Mg4CdS5 (space group R3m), (11-20) face, thickness t = 4.1 Å by PBE -> EA 3.39 eV
hexagonal GdH3O3, point defect v_O^0, cell size N_atoms = 28 by HSE06 -> calculated largest energy gap near the Fermi level 4.911 eV, calculated electronic gap between occupied and empty levels 4.911 eV, M_tot per cell 28 μB, highest spin moment of any atom 6.854 μB
Y3TiO6 (space group R3) by optB88-vdW -> magnetic moment per atom 0.10 Bohr magnetons per atom
zirconium diselenide (ZrSe2) (space group Pca21), (100) face, thickness t = 13.3 Å by PBE -> valence band maximum below the vacuum level 4.06 eV; vs measured: ZrSe2 (P-3m1): ionisation energy 6.12 eV (single crystal, (001) face, photoemission)
GaAl3PAs3 (space group Pm), point defect v_Al^0 (next to 4 As), 32-atom cell, μ_i = μ_i(pure element) by PBEsol -> E_form 3.85 eV
Mo2S3Se (space group Cm), sheet, 1 ML by PBE+D3(BJ) -> cleavage energy 0.54 J m-2
NbWSe2Te2 (space group P-6m2), point defect Cu_i^0, 24-atom cell, μ_i = μ_i(pure element) by LDA (remark: doubtful: it includes the strain energy of another functional's geometry) -> E_form -0.24 eV
cubic cadmium telluride by SevenNet-l3i5 (machine-learned potential) -> isotropic shear modulus μ (Hill approximation) 11.59 GPa, aggregate Young's modulus Y (VRH) 31.38 GPa, elastic modulus C11 44.73 GPa, elastic modulus C12 31.13 GPa, elastic modulus C44 16.58 GPa, Voigt-Reuss-Hill Poisson ratio ν_VRH 0.353; vs measured: shear modulus 14.2 GPa, Young's modulus 38.4 GPa, C11 53.8 GPa (293 K), C12 36.81 GPa (zincblende, 298 K), C44 19.6 GPa (zincblende, 77 K), Poisson's ratio 0.41 (zincblende)
In3GaTe4 (space group I-42m) by PBE -> calculated band gap 0.00 eV
YScAl4N6 (space group Cm) by WC (remark: doubtful: it includes the strain energy of another functional's geometry) -> formation energy -1.57 eV per atom
CrNiTe2 (space group P-3m1) by PBEsol -> D(E) averaged from about 0.2 eV below to about 0.2 eV above E_F 0.720 states/eV per atom, average Fermi velocity 3.744 10⁵ m/s, spin polarization near the Fermi level 29.04 %, highest spin moment of any atom 3.042 μB
BiSbSe2Te (space group R3m), sheet, 1 ML by PBE+D3(BJ) -> valence band maximum below the vacuum level 5.55 eV
Ba2ZrSnO6 (space group Fm-3m), point defect Zr_Ba^0, 40-atom cell, μ_i = μ_i(pure element) by LDA (remark: doubtful: it includes the strain energy of another functional's geometry) -> E_form 4.60 eV
MgHfSi2O7 (space group C2), point defect Cu_Mg, substituted fraction x = 1/4 by r2SCAN -> M_tot per cell 1 μB, highest spin moment of any atom 0.714 μB
Rh2CoNi2Al5 (space group C2/m) by PBEsol -> volume 12.3 Å³/atom
InGaN2, (11-20) film, thickness ≈ 8 Å, indices referred to the ordered cell, Y substituted for the outermost In by LDA -> valence band maximum below the vacuum level 3.98 eV
CsRbZrCl6 (space group F-43m), point defect v_Cs^0, cell size N_atoms = 36 by PBE -> M_tot per cell 0.997 μB, highest spin moment of any atom 0.020 μB
Li2ReCl6 (space group R-3), sheet, 1 ML by LDA -> valence band maximum below the vacuum level 6.45 eV
ReFe3 (space group P63/mmc) by PBE -> D(E) averaged from about 0.2 eV below to about 0.2 eV above E_F 1.002 states/eV per atom
Ti4PdPtNi2Si4 (space group Pm) by PBE -> formation energy -0.89 eV per atom
CdHgSSe (space group P3m1), I substituting for Se, 1 in 9 by PBE+D3(BJ) (remark: doubtful: it includes the strain energy of another functional's geometry) -> substitutional energy 0.05 eV
LuInAsCl, neutral As-on-In antisite in a sheet, 36-atom cell by WC (remark: doubtful) -> EA 3.40 eV
hafnia (HfO2), (100) film, thickness ~8 Å, Se replacing the outermost O atoms by r2SCAN -> valence band maximum below the vacuum level 5.96 eV
CaSn (space group Cmcm), (100) face, thickness t = 9.6 Å by PET-MAD-S 1.6 (machine-learned potential) -> surface energy per unit area 0.97 J m-2
Si2CGe (space group P63mc), point defect v_Si^0 (3-fold site), 32-atom cell, μ_i = μ_i(pure element) by PET-MAD-S 1.6 (machine-learned potential) -> E_form 0.18 eV
3C-aluminum nitride, (110) face, thickness t = 6.2 Å by PBEsol -> calculated min. direct gap 2.737 eV; vs measured: AlN (F-43m): smallest direct gap 5.93 eV (film, spectroscopic ellipsometry)
NbPSe (space group Immm), (001) face, thickness t = 18.6 Å by r2SCAN -> surface energy per unit area 1.08 J m-2
SnGe (space group R-3m), (0001) face, film thickness: 21.2 Å, termination: H by PBE+D3 (remark: doubtful) -> D(E) averaged from about 0.2 eV below to about 0.2 eV above E_F 0.026 states/eV per atom
Al3NPAs (space group P3m1), (11-20) surface, 5.5 Å film by PBE -> calculated min. direct gap 0.717 eV
Ga3P2As (space group Cm), point defect Ga_As^0 (site 2 of 2), 36-atom cell, μ_i = μ_i(pure element) by r2SCAN (remark: doubtful) -> E_form 2.34 eV
LiGaAsI (space group R3m) by HSE06@PBE -> calculated largest energy gap near the Fermi level 1.226 eV, calculated electronic gap between occupied and empty levels 1.226 eV
copper (Cu) (space group I4/mmm), point defect Cu_i^0, 27-atom simulation cell, -0.8% equibiaxial strain parallel to (001) by PBE -> largest displacement magnitude among host-lattice atoms 0.348 Å